When PbSiGe2 in R3m is calculated with DFT (PBE), the unit cell dimension a is 4.227 Å, the c lattice constant is 21.12 Å, the calculated density is 5.802 g/cm^3, the average nearest-neighbor distance is 2.516 Å and the minimum nearest-neighbour distance is 2.417 Å.
We ran MACE-MPA-0 (machine-learned potential) on the (001) surface of MoCo2B4 in Immm (12.4-Å-thick slab) and found that its surface energy γ is 2.52 J/m2.
When Mg0.25Zn0.75O (alloy, wurtzite, P63mc) is measured, the band gap is 3.8 eV (film, 300 K, optical absorption). When ordered Mg0.25Zn0.75O in Amm2 is calculated with HSE06@PBE, the computed band gap is 3.11 eV.
When Fe(Pt) in PtSeTe in P3m1 (1/9 substitution) is calculated with DFT (r2SCAN) (remark: doubtful), the D(E) averaged from about 0.4 eV below to about 0.4 eV above E_F is 0.306 states/eV per atom.